- HfTaNb (space group I4mm): PBEsol direction-averaged resistivity scaling figure of merit (ρ$_{0λ}$) 6.550 10⁻¹⁶ Ω m², basal-plane ρλ 5.682 10⁻¹⁶ Ω m², ρλ product along [001] 9.432 10⁻¹⁶ Ω m², Poisson's ratio ν$_{H}$ in the Hill approximation 0.354, polycrystalline longitudinal sound velocity 4.022 km/s, polycrystalline transverse sound velocity 1.912 km/s
- ZrGa$_{2}$Ge (space group I4/mmm): PBEsol direction-averaged resistivity scaling figure of merit (ρ$_{0λ}$) 10.74 10⁻¹⁶ Ω m², basal-plane ρλ 10.90 10⁻¹⁶ Ω m², ρλ product along [001] 10.45 10⁻¹⁶ Ω m², Poisson's ratio ν$_{H}$ in the Hill approximation 0.296, polycrystalline longitudinal sound velocity 4.847 km/s, polycrystalline transverse sound velocity 2.608 km/s
- W$_{2}$Al (space group P-3m1): PBEsol direction-averaged resistivity scaling figure of merit (ρ$_{0λ}$) 9.065 10⁻¹⁶ Ω m², basal-plane ρλ 8.261 10⁻¹⁶ Ω m², ρλ product along [001] 11.26 10⁻¹⁶ Ω m², Poisson's ratio ν$_{H}$ in the Hill approximation 0.320, polycrystalline longitudinal sound velocity 5.141 km/s, polycrystalline transverse sound velocity 2.644 km/s
- BaSr$_{3}$Pd (space group Pm-3m): PBEsol direction-averaged resistivity scaling figure of merit (ρ$_{0λ}$) 29.13 10⁻¹⁶ Ω m², Poisson's ratio ν$_{H}$ in the Hill approximation 0.270, polycrystalline longitudinal sound velocity 3.014 km/s, polycrystalline transverse sound velocity 1.692 km/s, θ$_{D}$ from elastic constants 158.8 K
- RuAgZn$_{2}$ (space group P4/mmm): PBEsol direction-averaged resistivity scaling figure of merit (ρ$_{0λ}$) 13.33 10⁻¹⁶ Ω m², basal-plane ρλ 11.32 10⁻¹⁶ Ω m², ρλ product along [001] 20.72 10⁻¹⁶ Ω m², Poisson's ratio ν$_{H}$ in the Hill approximation 0.317, polycrystalline longitudinal sound velocity 5.059 km/s, polycrystalline transverse sound velocity 2.618 km/s
- LaAgZn2 (space group F-43m): PBEsol direction-averaged resistivity scaling figure of merit (ρ$_{0λ}$) 20.22 10⁻¹⁶ Ω m²
- NbVMo (space group P3m1): PBEsol direction-averaged resistivity scaling figure of merit (ρ$_{0λ}$) 5.700 10⁻¹⁶ Ω m², basal-plane ρλ 5.599 10⁻¹⁶ Ω m², ρλ product along [001] 5.913 10⁻¹⁶ Ω m², Poisson's ratio ν$_{H}$ in the Hill approximation 0.367, polycrystalline longitudinal sound velocity 5.840 km/s, polycrystalline transverse sound velocity 2.675 km/s [experiment: NbVMo (alloy, Im-3m): Poisson's ratio = 0.375 (Hill average of constants from in-situ neutron diffraction)]
- MgWRu$_{2}$ (space group P4/mmm): PBEsol direction-averaged resistivity scaling figure of merit (ρ$_{0λ}$) 16.88 10⁻¹⁶ Ω m², basal-plane ρλ 12.89 10⁻¹⁶ Ω m², ρλ product along [001] 44.41 10⁻¹⁶ Ω m², Poisson's ratio ν$_{H}$ in the Hill approximation 0.270, polycrystalline longitudinal sound velocity 5.315 km/s, polycrystalline transverse sound velocity 2.984 km/s
- MgAgInSn (space group P3m1): PBEsol direction-averaged resistivity scaling figure of merit (ρ$_{0λ}$) 16.02 10⁻¹⁶ Ω m², basal-plane ρλ 15.32 10⁻¹⁶ Ω m², ρλ product along [001] 17.63 10⁻¹⁶ Ω m², Poisson's ratio ν$_{H}$ in the Hill approximation 0.343, polycrystalline longitudinal sound velocity 3.456 km/s, polycrystalline transverse sound velocity 1.688 km/s
- ZrPdSi (space group P-6m2): PBEsol direction-averaged resistivity scaling figure of merit (ρ$_{0λ}$) 15.08 10⁻¹⁶ Ω m², basal-plane ρλ 20.31 10⁻¹⁶ Ω m², ρλ product along [001] 9.957 10⁻¹⁶ Ω m², Poisson's ratio ν$_{H}$ in the Hill approximation 0.298, polycrystalline longitudinal sound velocity 5.944 km/s, polycrystalline transverse sound velocity 3.186 km/s
- Sc$_{2}$AsSe (space group R-3m): PBEsol direction-averaged resistivity scaling figure of merit (ρ$_{0λ}$) 14.31 10⁻¹⁶ Ω m², basal-plane ρλ 13.46 10⁻¹⁶ Ω m², ρλ product along [001] 16.39 10⁻¹⁶ Ω m², Poisson's ratio ν$_{H}$ in the Hill approximation 0.238, polycrystalline longitudinal sound velocity 5.691 km/s, polycrystalline transverse sound velocity 3.337 km/s
- ZrCuSn (space group P6$_{3}$/mmc): PBEsol direction-averaged resistivity scaling figure of merit (ρ$_{0λ}$) 22.14 10⁻¹⁶ Ω m², basal-plane ρλ 42.80 10⁻¹⁶ Ω m², ρλ product along [001] 11.27 10⁻¹⁶ Ω m², relative energy vs. the P63mc polymorph 11.30 meV/atom, Poisson's ratio ν$_{H}$ in the Hill approximation 0.271, polycrystalline longitudinal sound velocity 5.082 km/s